Calculations on kesterite copper zinc germanium sulfide with hybrid DFT (HSE06) yield a heat of formation of -0.59 eV per atom.
With r2SCAN+rVV10, we obtain for CuSn2Sb3 in R3m a heat of formation of 0.09 eV per atom.
With DFT (r2SCAN), we obtain for mercuric oxide (HgO) in P63mc a heat of formation of -0.23 eV per atom. In experiments on HgO (Pnma), the formation enthalpy is -90.8 kJ/mol (298 K).
With DFT (r2SCAN), we obtain for GdPd3 in Pm-3m a heat of formation of -0.85 eV per atom. As measured, GdPd3 (Pm-3m) has a formation enthalpy of -319 kJ/mol, or -0.826 eV/atom (powder, direct synthesis calorimetry).
With DFT (r2SCAN), we obtain for CuAl3Sb2Se2 in P-4m2 a heat of formation of -0.45 eV per atom.
With HSEsol, we obtain for CdSnGeAsP in P1 a heat of formation of -0.09 eV per atom.
With r2SCANh, we obtain for Zn2SiS4 in I-4 a heat of formation of -0.90 eV per atom.
With DFT (r2SCAN), we obtain for Zr4TcZn3 in Im-3m a heat of formation of -0.34 eV per atom.